First-principles data

ZrSe3 (zirconium triselenide) (space group P21/m), structure relaxed with r2SCAN+rVV10 / G0W0 from r2SCAN, plus r2SCAN's shift by spin-orbit coupling / calculated band gap 1.22 eV [observed: optical gap = 1.25 eV (ZrSe3 type)]
calcite-type gallium borate / r2SCAN+D4 / calculated least direct gap 5.14 eV
FeSi-type OsSi (space group P213) / HSE06, corrected for spin-orbit coupling / formation energy -0.48 eV per atom [observed: formation enthalpy = -65.2 kJ/mol (298 K)]
ZnSe (zinc selenide) / optB88-vdW / calculated band gap 1.04 eV [observed: band gap = 2.82 eV]
EuVO4 (europium orthovanadate) (space group I41/amd) / BEEF-vdW / volume 14.8 Å³ per atom
chalcopyrite CdSnAs2 (space group I-42d) / PBEsol / isotropic shear modulus 24.2 GPa / isotropic Young's modulus 63.2 GPa / isotropic Poisson's ratio 0.307 / elastic constant C11 75.6 GPa / elastic constant C12 44.3 GPa / elastic constant C13 44.4 GPa [observed: Young's modulus = 75.3 GPa]
zircon-type ytterbium orthovanadate / rVV10 / net magnetic moment 0.17 μB per atom
monoclinic HfO2 (space group P21/c) / HSE06, corrected for spin-orbit coupling / calculated band gap 5.72 eV [observed: band gap = 5.7 eV (monoclinic)]
Cu2Sb (dicopper antimonide) (space group P4/nmm) / vdW-DF-cx / lattice constant a 3.970 Å / lattice constant c 6.097 Å [observed: a = 4, c = 6.092 Å (tetragonal)]
Cd12Ge17B8O58 (space group P-4) / PBEsol / lattice constant a 14.949 Å / lattice constant c 4.719 Å [observed: a = 14.928, c = 4.697 Å (293 K, diffraction)]
rocksalt cesium fluoride / rev-vdW-DF2 / formation energy -2.79 eV per atom [observed: formation enthalpy = -530.8 kJ/mol (B1, 298 K)]
Ta (tantalum) (space group Im-3m) / AM05 / bulk modulus 209 GPa [observed: bulk modulus = 200 GPa]
CoS2 (space group Pa-3) / PBE / volume 13.9 Å³ per atom [observed: volume = 14.16 Å³/atom (295 K, diffraction)]
Ba3P3O10Cl (space group Pca21), on the r2SCAN structure / G0W0 from PBE / calculated band gap 8.15 eV
chalcopyrite-type zinc germanium phosphide / PBEsol (remark: the highest polar mode's) / TO phonon at Γ 386 cm⁻¹
YbB6 (ytterbium hexaboride) (space group Pm-3m) / vdW-DF-cx / formation energy -0.41 eV per atom
Na2ZnGe2Se6 (space group I4/mcm) / PBE0 / formation energy -0.73 eV per atom
rock-salt PbSe (space group Fm-3m) / optB86b-vdW / TO phonon at Γ 50.4 cm⁻¹ [observed: zone-centre TO phonon = 5.4 meV (far-infrared reflection)]
Cs2ZnGe3Te8 (space group P212121) / LDA / volume 33.2 Å³ per atom [observed: volume = 35.86 Å³/atom (293 K, diffraction)]
α-diplatinum silicide / AM05 / lattice constant a 3.926 Å / lattice constant c 5.919 Å [observed: a = 3.933, c = 5.91 Å (tetragonal)]
zinc-blende AlAs (space group F-43m), on the r2SCAN structure / HSE06 / calculated band gap 2.09 eV [observed: band gap = 2.2 eV (zinc blende, 300 K)]
Bi12GeO20 (space group I23) / r2SCANh / isotropic shear modulus 33.1 GPa / isotropic Young's modulus 84.7 GPa / isotropic Poisson's ratio 0.279 / elastic constant C11 131 GPa / elastic constant C12 29.9 GPa / elastic constant C13 29.9 GPa [observed: shear modulus = 34.95 GPa (cubic, single crystal, 295 K, Hill average of single-crystal constants, adiabatic, resonance), Young's modulus = 82 GPa, Poisson's ratio = 0.28, C11 = 128 GPa (point group 23, single crystal), C12 = 30.5 GPa (point group 23, single crystal)]
alpha-manganese sulfide (space group Fm-3m) / r2SCAN0 / calculated band gap 4.22 eV
Ba6Al4(B6O13)(B6O14)(BO3)2 (space group P-1), structure from r2SCAN relaxation / G0W0 from r2SCAN, plus r2SCAN's shift by spin-orbit coupling / calculated band gap 7.58 eV